DFT results

| crystal | symmetry | system | theory | remark | total magnetic moment per atom [μB per atom] | measured |
|---|---|---|---|---|---|---|
| Sr2ScMnO5F | Pmmm | - | GGA-PBE | not the ground state | 0.30 | - |
| TiCr2Ga6 | C222, No. 21 | - | WC | - | 0.54 | - |
| MoReTe4 | P-6m2, No. 187 | - | PBE+D3(BJ) | - | 0.09 | - |
| FeNi2 | Cmmm | +0.75% biaxial strain in the (100) plane | GGA-PBE | - | 1.34 | unstrained FeNi2 (alloy, Fm-3m): saturation moment per atom 1.444 μB (2 K, SQUID) |
| Cr3RuAs4 | P2/m, No. 10 | - | r²SCAN | - | 1.04 | - |
| CoMnSSe | R3m | - | r²SCAN | - | 0.30 | - |
| CsBaNiO3 | Cmce, No. 64 | - | r²SCAN | - | 0.00 | - |
| NaYVO4 | Pbcm, No. 57 | - | PBE+U | - | 0.00 | - |
| LaFe4Sb12 | Im-3 | - | r²SCAN | - | 0.06 | - |
| Ni9Pt2Co | P4/mmm, No. 123 | - | GGA-PBE | - | 0.69 | - |
| VZr3SSe7 | P3m1, No. 156 | - | LDA | - | 0.09 | - |
| RbYV2O6 | P4/mmm | - | r²SCAN | - | 0.20 | - |
| AlVO2Se2 | P-6m2, No. 187 | - | PBE+D3(BJ) | - | 0.07 | - |
| MnFe2NiGe2 | P3m1 | - | GGA-PBE | - | 0.99 | - |
| FeCo2 | I4/mmm, No. 139 | - | GGA-PBE | - | 1.90 | - |
| Li4MoO4 | I4/m, No. 87 | - | GGA-PBE | doubtful: the k-mesh, or the interpolation on it, may be too coarse | 0.07 | - |
| nickel difluoride (NiF2) | P42/mnm, No. 136 | at the lattice parameters of VF2 | HSE | - | 0.67 | - |
| MnFe6Co | P4/mmm, No. 123 | (001) biaxial strain, ε = -0.5% | GGA-PBEsol | - | 2.05 | - |
| Gd2CF2 | P-3m1, No. 164 | - | r²SCAN | - | 2.80 | - |
| MnGeO4 | Cmmm | - | revPBE | not the ground state | 0.50 | - |
| NaTi4Co3O12 | Immm, No. 71 | - | r²SCAN | - | 0.10 | - |
| CrBO3 | R-3c | - | r²SCAN | - | 0.60 | - |
| CoAgCu6 | P4/mmm, No. 123 | (001)-plane biaxial strain: -3%, cell clamped out of plane | GGA-PBEsol | - | 0.14 | - |
| face-centered cubic cobalt | - | - | PW91 | - | 1.66 | saturation moment per atom 1.7 μB (fcc, approximate value) |
| Co3Cu2 | P-3m1, No. 164 | uniaxially strained by +2.4% along [0001] | GGA-PBEsol | - | 0.92 | - |
| CrPtSe4 | P2/m, No. 10 | - | LDA | - | 0.42 | - |
| MnCoIr | Imma, No. 74 | - | vdW-DF-cx | not the ground state | 1.69 | - |
| MnFe2Ni | C2/m, No. 12 | (001)-plane biaxial strain: +2%, cell clamped out of plane | GGA-PBEsol | doubtful | 0.53 | - |
| VMgAs | Fmm2, No. 42 | - | GGA-PBEsol | - | 0.25 | - |
| post-perovskite calcium iridate | - | - | r²SCAN | doubtful | 0.19 | saturation moment per atom 0.008 μB (polycrystal, 5 K, SQUID magnetometry) |
| manganese thiochromite (MnCr2S4) | C2/m, No. 12 | uniaxially strained by +1.2% along [010] | revTPSS | - | 0.14 | unstrained MnCr2S4 (spinel, Fd-3m): saturation moment per atom 0.186 μB (low temperature, canted Mn sublattice) |
| Hf2Ru2VN5 | I4/mmm, No. 139 | - | LDA | - | 0.06 | - |